[r²SCAN+rVV10] Pu2Ni2Sn [P4/mbm]: crystallographic density D_x = 12.36 g/cm3, energy relative to competing phases = 37 meV/atom, cohesive energy (E_coh) = 4.53 eV per atom, density of states at the Fermi level = 1.34 per eV per atom
[BEEF-vdW against the same mixture relaxed again] antiperovskite La3InC, compare: mixture: BEEF-vdW energy relative to the mixture of competing phases = 13 meV/atom
[r²SCAN] TiVN2 [P4/mmm]: area fraction of {001} facets in the Wulff shape = 33.9 %
[HSE06] Ag2HgSiTe3Se [P1]: theoretical direct band gap = 1.20 eV
[LDA] BaPdZn [P63/mmc]: elastic shear modulus = 19 GPa, E = 51 GPa
[HSE06] BaV8O21 [P-1]: V/N = 13 Å³/atom
[r²SCAN] CaCu4P2 (10-14) surface [R-3m]: work function φ = 3.8 eV
[r²SCAN] Fe3Ni2 [P4/mmm]: maximum magnetic moment on an individual atom = 2.94 μ_B, μ_0M = 2.01 T, magnitude of the spin polarization at the Fermi level = 59 %, energy advantage of parallel spin alignment over the best alternative arrangement = 24 meV per magnetic atom; vs lab value: Fe0.6Ni0.4 (alloy, Fm-3m): ordered moment = 2.44 μB (polycrystal, for Fe, 298 K, disordered, neutron scattering); Fe0.6Ni0.4 (alloy, L1_0, P4/mmm): saturation magnetisation = 1.847 T (film)
[r²SCAN] La2Zn2O5 [C2/c]: enthalpy of formation = -2.7 eV per atom
[r²SCAN] Mg2CdZnO4 [I-42m]: V/N = 13 Å³/atom
[r²SCAN] Pd6Au2Al [C2/m]: net spin moment = 0.0 μB/atom
[r²SCAN] ZnTe [F-43m]: V/N = 29 Å³/atom; vs lab value: volume = 28.22 Å³/atom (diffraction)
[an optimally tuned hybrid with spin-orbit coupling] KSnAs [P63mc]: theoretical energy gap = 1.0 eV; vs lab value: band gap = 0.65 eV (powder, diffuse reflectance)
[r²SCAN] MnCo3Ge2 (0001) surface [P-3m1]: H adsorption energy (r2SCAN) = -0.06 eV, N adsorption energy (r2SCAN) = 0.10 eV, E_ads(H) − E_ads(N) (r2SCAN) = -0.16 eV
[r²SCAN+rVV10] Ca2CuO2Cl2 [I4/mmm]: maximum magnetic moment on an individual atom = 0.50 μ_B, μ_0M = 0.00 T, energy advantage of parallel spin alignment over the best alternative arrangement = -83 meV per magnetic atom; vs lab value: ordered moment = 0.25 μB (for Cu, neutron diffraction)
[r²SCAN] HfTiSb [Pnma]: net spin moment = 0.0 μB/atom
[r²SCAN] Zr2Ir3Si5 [Ibam]: elastic shear modulus = 80 GPa, E = 213 GPa
[the study of a defect (r²SCAN+rVV10, against HSE06's band edges, with one trapped carrier's self-interaction removed)] Mg2Cd3Se5 [I-4m2], P(Se): ΔE_f of the defect at midgap under optimal growth conditions for its formation = 0.92 eV
[r²SCAN] Ba2Zn(PO4)2 [P21/c]: net spin moment = 0.0 μB/atom
[r²SCAN] Ti3Ni5 [P4/mmm]: net spin moment = 0.0 μB/atom
[the study of a defect (r²SCAN, against HSE06's band edges)] CaMg5P4 [P-3m1], interstitial H: ΔE_f of the defect at midgap under optimal growth conditions for its formation = 1.62 eV
[r²SCAN] Li2Mg4Zn3 [P-3m1]: V/N = 17 Å³/atom
[r²SCAN] ThCu2Ge2 (112) surface [I4/mmm]: surface energy σ = 1.2 J/m2
[r²SCAN+rVV10] Y2W2O7 [Cm] (remark: the magnetic order is undecided): maximum magnetic moment on an individual atom = 0.65 μ_B, μ_0M = 0.00 T
[G₀W₀@r²SCAN (with r²SCAN's spin-orbit coupling added)] ZnSnSbP [Cc]: minimum vertical band gap from one-shot GW with spin-orbit coupling = 0.75 eV, theoretical E_g,dir − E_g (G0W0+SOC) = 0.00 eV
[r²SCAN] Li2BaSnS4 [I-42m]: V/N = 24 Å³/atom
[r²SCAN] YMg2Ga4 [C2/c]: enthalpy of formation = -0.4 eV per atom
[r²SCAN] hexagonal C40 TiSi2, single tungsten impurity atom: solution energy of W = -1.31 eV, ΔH_sol(W) at saturation = -0.31 eV, W-induced volume change per dopant atom = -3.2 Å^3
[r²SCAN] Ta3C [R-3m], single chlorine impurity atom: solution energy of Cl on the C site = 1.98 eV, ΔH_sol(Cl on C site) at saturation = 4.14 eV, relaxation volume of Cl on the C site = 8.9 Å^3
[RPBE] HfTa3C4 (100) surface [Pm-3m] (remark: on the HfTaC2 side of (100), O next to Hf, H to C): RPBE dissociative adsorption energy of H2O (adjacent fragments) = -0.41 eV
[HSE06+D3] K2LiAlP2 [Ibam]: net spin moment = 0.0 μB/atom
[r²SCAN+rVV10] Y3Ni6Zn2 [Im-3m]: crystallographic density D_x = 7.31 g/cm3, energy relative to competing phases = -14 meV/atom, cohesive energy (E_coh) = 4.58 eV per atom, density of states at the Fermi level = 0.43 per eV per atom